| Crystal | Space group | System | Theory | Remark | Result | lab value |
|---|---|---|---|---|---|---|
| (11-20) AlIn2ScN4 surface | No. 160 | 6.3 Å film | HSE06 | - | electron affinity 4.38 eV | - |
| Ir3VY2 | No. 166 | - | PBEsol | - | enthalpy of formation -0.80 eV atom⁻¹ | - |
| 1T-NbTe2 | - | Zr substitutional on Nb, 1 in 9 | OFR2 | doubtful: it includes the strain energy of another functional's geometry | substitutional energy -1.36 eV | - |
| Zr5GeSb3 | No. 193 | Ga substitutional on Ge, 1 in 4 | r²SCAN | - | DOS within ~0.4 eV of EF 0.436 states/eV per atom | - |
| wurtzite GaP | - | Ni substitutional on Ga, 1 in 18 | HSE06+SOC | - | calculated largest gap near EF 0.898 eV; largest orbital moment magnitude on any atom 0.143 μB | GaP (wurtzite, P63mc): band gap 2.13 eV (nanostructure, 4 K) |
| CoFe2Mn | No. 187 | - | PBEsol | - | B0 231 GPa | - |
| ferroelectric TaLiO3 | No. 161 | Si substitutional on O, 1 in 24 | HSE06 | - | substitutional energy 9.39 eV | - |
| SnCaLi | No. 187 | - | PBEsol | - | calculated band gap 0.00 eV | - |